PBE run on ScYLu2O6 in R32 finished: average volume per atom = 14.0 Å3/atom
PBE run on TaNb6N7 in P-6m2, +2.4% biaxial strain in the (0001) plane finished: average volume per atom = 11.4 Å3/atom
SCAN run on AlB3N4 in P-4m2, -3% biaxial strain in the (110) plane finished: average volume per atom = 6.6 Å3/atom
PBE run on ordered Cd0.5Zn0.5S in P-4m2 finished: average volume per atom = 23.0 Å3/atom
PBEsol run on ordered In0.5Ga0.5N in P3m1 finished: average volume per atom = 13.4 Å3/atom
PET-OMAD-S (machine-learned potential) run on Ta3W2C5 in I4/mmm finished: average volume per atom = 10.7 Å3/atom
PBE+D4 run on 2H-silicon carbide in P63mc finished: average volume per atom = 10.3 Å3/atom; vs experiment: volume 10.34 Å³/atom (diffraction)
PET-OMat-S (machine-learned potential) run on ordered TaAs0.5P0.5 in Imm2, -3% biaxial strain in the (001) plane finished: average volume per atom = 16.3 Å3/atom
vdW-DF run on Sn3TiS4Se4 in P-3m1 finished: average volume per atom = 26.8 Å3/atom
r2SCAN+D3(BJ) run on ordered In0.75Ga0.25Te0.5Se0.5 in P3m1, -2% uniaxial strain along [1-100] finished: average volume per atom = 31.1 Å3/atom
optB88-vdW run on body-centered cubic niobium metal, +1% biaxial strain in the (001) plane finished: average volume per atom = 18.4 Å3/atom; vs experiment: unstrained Nb (Im-3m): volume 18.56 Å³/atom (diffraction)
PBE run on HfFeSi2 in Immm finished: average volume per atom = 14.0 Å3/atom